Simulation summary

cubic intermetallic IrSn2 in #225; r2SCAN+rVV10; cohesive energy 5.16 eV per atom
wolframite WNiO4; HSE; lattice constant a 4.612 Å; lattice constant b 5.673 Å; lattice constant c 4.902 Å; cell angle β 90.00 degrees; vs experimental value: a = 4.6, b = 5.666, c = 4.912 Å (powder X-ray diffraction, on the paper's own axes)
tetragonal CuLaOS in #129; HSE; calculated least direct gap 2.99 eV; vs experimental value: band gap 3.14 eV (tetragonal layered CuLaOS-type, powder, optical absorption edge)
tetragonal zircon VBiO4; r2SCANh; isotropic shear modulus 38.9 GPa; isotropic Young's modulus 106 GPa; isotropic Poisson's ratio 0.362; elastic constant C11 210 GPa; elastic constant C12 48.8 GPa; elastic constant C13 93.8 GPa
Ba3Dy2P4S16 in Pbcn; BEEF-vdW; volume 26 Å³ per atom; vs experimental value: volume 24.72 Å³/atom (293 K, diffraction)
KV4O10 in Cmcm; r2SCAN0; volume 13 Å³ per atom; vs experimental value: volume 13.26 Å³/atom (diffraction)
Y5Sn3 in P63/mcm; rVV10; formation energy -0.7 eV per atom; vs experimental value: formation enthalpy -582.4 kJ/mol (calorimetry)
zero-dimensional perovskite PbCs4Br6 in #167; r²SCAN; volume 44 Å³ per atom; vs experimental value: volume 42.84 Å³/atom (diffraction)
CaMn2O4 in Pbcm; HSE06+D3 (remark: in its own antiferromagnetic order); magnetic moment 0.0 μB per atom
GdIr2 in Fd-3m; DFT-LDA; formation energy -0.8 eV per atom; vs experimental value: formation enthalpy -210 kJ/mol (powder, direct synthesis calorimetry)
fluorite ThO2; HSE; calculated least direct gap 6.23 eV; vs experimental value: band gap 5.4 eV (fluorite (cubic), single crystal, spectroscopic ellipsometry)
wurtzite-stannite CdCu2GeS4 in #31; HSE; calculated band gap 1.7 eV; vs experimental value: band gap 2.05 eV (orthorhombic wurtzite-like, quoted from earlier experiment)